| Compound | Symmetry | System | measured | Theory | Remark | Result |
|---|---|---|---|---|---|---|
| Pd3MgO6 | Cmmm | - | - | r2SCAN | - | calculated electronic band gap 0.50 eV |
| Ti2NbNi | P4/mmm | - | - | HISS | doubtful: it relaxed to a cell whose proportions differ from the given one's by over 8%; without LO-TO splitting | top zone-centre optical mode 305 cm-1 |
| GdTi2Mn3 | P4/mmm | - | - | PBEsol | not the ground state; without LO-TO splitting | top zone-centre optical mode 244 cm-1 |
| Al2PSb | Pmc21 | -1% biaxial strain in the (001) plane | - | PBE0 | - | calculated electronic band gap 2.12 eV |
| ordered In0.75Ga0.25Se | R3m | - | - | HSE06+D3(BJ) | - | calculated E_g^dir 1.108 eV; direction-averaged hole mass m_h (harmonic mean) 0.233 m0; polycrystalline shear modulus in the Voigt-Reuss-Hill approximation 19.31 GPa; Hill Young's modulus E_H 48.61 GPa; C11 81.30 GPa; C12 25.35 GPa |
| ordered Ge0.375Si0.625 | R3m | - | - | LDA | - | heat of formation 0.02 eV atom⁻¹ |
| Mg2Zn2S3Se | Pm | - | - | PBEsol | - | heat of formation -1.07 eV atom⁻¹ |
| AlNi4Sb | F-43m | - | - | r2SCAN | - | D_calc 8.334 g/cm³; mean nearest-neighbour distance 2.511 Å; cell length a 6.736 Å; average distance from the Al site to its 16 nearest neighbors 2.823 Å |
| Hg8Se5Te3 | P3m1 | - | - | PET-OMAD-S (machine-learned potential) | - | lowest ω_opt(Γ) (< 0 if imaginary) 11.21 cm-1 |
| TaW2Mo3 | P4/mmm | - | - | PBEsol | - | lowest ω_opt(Γ) (< 0 if imaginary) 95.00 cm-1; phonon-limited in-plane resistivity ρ_ab at 300 K 4.482 μΩ·cm; phonon-induced electrical resistivity in the c direction at 300 K 5.013 μΩ·cm; total EPC strength λ 0.243; electron mean free path at 300 K 19.09 nm |
| orthorhombic magnesium silicon nitride | - | under uniaxial strain of -1.2% in the [100] direction | - | MACE-MPA-0 (machine-learned potential) | - | strain energy E_s 1.131 meV per atom; uniaxial stress (tension positive) -2.762 GPa |
| HfZrGeP | R3m | - | - | PET-OMat-S (machine-learned potential) | - | C44 81.94 GPa; Hill-averaged Poisson ratio 0.333; longitudinal wave velocity of the polycrystalline aggregate 4.719 km/s; v_t (polycrystal) 2.364 km/s; elastic Debye temperature θ_D 293.7 K |
| Ag4TiTe4 | I-42m | - | - | r2SCAN | - | cell volume per atom 29.5 A^3/atom |
| MgHf2B6 | P6/mmm | - | - | r2SCAN | - | density of states within about 0.2 eV of the Fermi energy 0.154 states/eV per atom |
| MgZn5S2Se4 | Cm | - | - | r2SCAN | - | calculated electronic band gap 2.17 eV |
| NiCu2 | P-3m1 | under uniaxial strain of +0.75% in the [11-20] direction | - | MEAM (force field) | - | strain energy E_s 0.338 meV per atom; uniaxial stress (tension positive) 1.236 GPa |
| TiZr2Pt | Ama2 | - | - | r2SCAN | - | D_calc 9.422 g/cm³; mean nearest-neighbour distance 2.703 Å; cell length a 5.358 Å; b lattice parameter 7.516 Å; unit cell dimension c 7.447 Å; average distance from the Zr site to its 14 nearest neighbors 3.091 Å |
| CaAlGaPo4 | I222 | - | - | HISS | without LO-TO splitting | top zone-centre optical mode 303 cm-1 |
| CrCdInF6 | P312 | - | - | r2SCAN+rVV10 | - | heat of formation -2.58 eV atom⁻¹ |
| Rb2CrBr4 | I4/mmm | - | - | MACE-MPA-0 (machine-learned potential) | - | heat of formation -1.45 eV atom⁻¹ |
| CaMnAs | P4/nmm | - | - | r2SCAN+D3(BJ) | doubtful | polycrystalline shear modulus in the Voigt-Reuss-Hill approximation 47.76 GPa; Hill Young's modulus E_H 114.7 GPa; C11 130.0 GPa; C12 40.93 GPa; C13 31.31 GPa; C33 111.1 GPa |
| Cs2LiAuF6 | I4/mmm | +6.75% shear, axes [110] and [001] | - | r2SCAN+D3(BJ) | - | strain energy E_s 4.650 meV per atom; shear stress σ_s 1.303 GPa |
| SrMg2NSb | P4/mmm | - | - | r2SCAN | doubtful: the cell and its end members may not have kept one structure | ΔH_mix relative to Sr3NSb (Pm-3m) and Mg3NSb (Pm-3m) 127.1 meV per atom |
| A15 Zr3Sn | Pm-3n | - | - | PET-OMAD-S (machine-learned potential) | - | polycrystalline shear modulus in the Voigt-Reuss-Hill approximation 32.56 GPa; Hill Young's modulus E_H 87.67 GPa; C11 178.7 GPa; C12 53.42 GPa; C44 20.34 GPa; Hill-averaged Poisson ratio 0.346 |
| platinum digermanide (PtGe2) | Fm-3m | - | - | HSE06 | - | density of states within about 0.2 eV of the Fermi energy 0.314 states/eV per atom; average Fermi velocity 8.979 10⁵ m/s; polycrystalline shear modulus in the Voigt-Reuss-Hill approximation 15.81 GPa; Hill Young's modulus E_H 45.61 GPa; C11 157.7 GPa; C12 119.4 GPa |
| BaAu2Al3 | P6/mmm | - | - | PET-OMAD-S (machine-learned potential) | - | C44 38.49 GPa; Hill-averaged Poisson ratio 0.295; longitudinal wave velocity of the polycrystalline aggregate 3.872 km/s; v_t (polycrystal) 2.089 km/s; elastic Debye temperature θ_D 253.2 K |
| Al5C3N | P63mc | biaxial ε_∥ = -1%, (0001) plane | unstrained Al5C3N (alloy, P63/mmc): band gap = 2.2 eV | PBEsol | - | calculated electronic band gap 0.72 eV |
| Na2LiTlI4 | Cmmm | - | - | LDA | - | bulk modulus 22 GPa |
| BSiAsN4 | R3 | - | - | DD-RSH-CAM | - | calculated electronic band gap 6.63 eV |
| K2PtS2 | Immm | biaxial ε_∥ = +3%, (010) plane | - | PBEsol | - | static dielectric constant ε_0 10.5 |
| ordered ZnS0.4Se0.2Te0.4 | Cm | - | - | HSE06 | - | calculated E_g^dir 1.959 eV |
| MgCuIn | F-43m | - | - | LAK | - | density of states within about 0.2 eV of the Fermi energy 0.393 states/eV per atom; average Fermi velocity 11.04 10⁵ m/s |